DFT results

Crystal & Symmetry & Theory & Result & expt. \\
\hline
Ag2SrNa2Sb2 & R-3m & r²SCAN+rVV10 & electron mass (in the ab plane) 0.40 m_e; electron mass (along c) 0.24 m_e & - \\
C15H6BrF4N & P-1 & r²SCAN+rVV10 & field gradient Vzz (N) -7.76 ×10²¹ V/m²; field gradient's asymmetry (N) 0.15; quadrupole coupling size (N) 3.84 MHz; highest NQR line (N) 3.03 MHz; field gradient Vzz (Br) 84.7 ×10²¹ V/m²; field gradient's asymmetry (Br) 0.13 & - \\
TiNbCP & P-3m1 & r2SCAN & field gradient Vzz (Ti) -0.29 ×10²¹ V/m²; field gradient's asymmetry (Ti) 0.00; quadrupole coupling size (Ti) 1.73 MHz; highest NQR line (Ti) 0.372 MHz; field gradient Vzz (Nb) -1.01 ×10²¹ V/m²; field gradient's asymmetry (Nb) 0.00 & - \\
Fe(SCN)2 & C2/m & r²SCAN+rVV10 & mean spins with what they induce (Fe) 4 μB & - \\
C30H38N4O6S2 & P-1 & r²SCAN+rVV10 & electrons per atom (filled shells, C 2p) 2.9; band centre from the valence band top (filled shells, C 2p) -5.09 eV; electrons per atom (filled shells, H 1s) 0.6; band centre from the valence band top (filled shells, H 1s) -6.05 eV; electrons per atom (filled shells, O 2p) 4.9; band centre from the valence band top (filled shells, O 2p) -3.72 eV & - \\
Ru2NbY & Fm-3m & r2SCAN & interband ε2 (3 eV) 20; interband ε2 (5 eV) 9.6 & - \\
Pd3Rb2S4 & Fmmm & r2SCAN & elastic constant (C44) 8.1 GPa; elastic constant (C55) 7.8 GPa; elastic constant (C66) 10.8 GPa & - \\
Zr2Ag3F14 & P-1 & r2SCAN & elastic constant (C44) 32.4 GPa; elastic constant (C55) 30.1 GPa; elastic constant (C66) 53.8 GPa; elastic constant (C14) 11.2 GPa; elastic constant (C15) 2.6 GPa; elastic constant (C16) -2.5 GPa & - \\
InRhAu2 & P4/mmm & r2SCAN & states at the Fermi level per eV per atom of its element (Au 5d) 0.045; states at the Fermi level per eV per atom of its element (Rh 4d) 0.40; states at the Fermi level per eV per atom of its element (In 5s) 0.080; states at the Fermi level per eV per atom of its element (In 5p) 0.17 & - \\
CrNb2Se4 & C2/m & r2SCAN & electrons per atom (filled shells, Cr 3d) 4.8; band centre from the Fermi level (filled shells, Cr 3d) -2.33 eV; electrons per atom (filled shells, Nb 4d) 4.2; band centre from the Fermi level (filled shells, Nb 4d) -2.57 eV; electrons per atom (filled shells, Se 4p) 4.5; band centre from the Fermi level (filled shells, Se 4p) -3.81 eV & - \\
Sr2NiWO6 & C2/m & r²SCAN+U & computed least direct gap 3.58 eV; computed band gap with spin-orbit coupling 3.52 eV & Sr2NiWO6 (I4/m): band gap = 3.17 eV (powder, diffuse reflectance) \\
C20H20Cl2N2O4 & P-1 & r²SCAN+rVV10 & elastic constant (C44) 6.8 GPa; elastic constant (C55) 12.0 GPa; elastic constant (C66) 3.6 GPa; elastic constant (C14) 1.8 GPa; elastic constant (C15) -1.3 GPa; elastic constant (C16) 3.0 GPa & - \\